In the lab, Ta2Al (P42/mnm) shows a formation enthalpy of -0.118 eV/atom (298 K, Knudsen effusion mass spectrometry). sigma-phase Ta2Al was studied in vdW-DF2, where its formation energy equals -0.2 eV per atom.
Within rev-vdW-DF2, rhombohedral Na2Mg(CO3)2 (space group R-3) is found to have a formation energy of -2.0 eV per atom.
B2 TiOs was studied in LAK, where its formation energy equals -0.9 eV per atom.
As measured, PtSn (P63/mmc) has a formation enthalpy of -117.2 kJ/mol (298 K, direct calorimetry). NiAs-type PtSn (space group P63/mmc) was studied in r2SCAN+rVV10, where its formation energy equals -0.6 eV per atom.
Measurements on TiB (Pnma) find a formation enthalpy of -160.2 kJ/mol (orthorhombic, 298 K). Within SCAN, TiB (space group Pnma) is found to have a formation energy of -0.9 eV per atom.
In the lab, LaSe (Fm-3m) shows a formation enthalpy of -405 kJ/mol (cubic, 298 K). NaCl-type LaSe was studied in HSE06+D3, where its formation energy equals -2.3 eV per atom.
Within HSE06, monoclinic CeMoO4Cl (space group Pc) is found to have a formation energy of -2.6 eV per atom.
Within vdW-DF-cx, Ag2MoI4O14 (space group C2/c) is found to have a formation energy of -0.7 eV per atom.
When RhAl (Pm-3m) is measured, the formation enthalpy is -212.7 kJ/mol, or -1.102 eV/atom (powder, direct synthesis calorimetry). Within r2SCAN+D4, CsCl-type RhAl is found to have a formation energy of -1.2 eV per atom.
As measured, Cr2O3 (R-3c) has a formation enthalpy of -270 kcal/mol (298 K). α-Cr2O3 was studied in r2SCAN+D3, where its formation energy equals -2.5 eV per atom.
Within r2SCAN+D3, cubic CaFe4Sb12 (space group Im-3) is found to have a formation energy of -0.1 eV per atom.
Within revTPSS, tetragonal HfAu (space group P4/nmm) is found to have a formation energy of -0.5 eV per atom.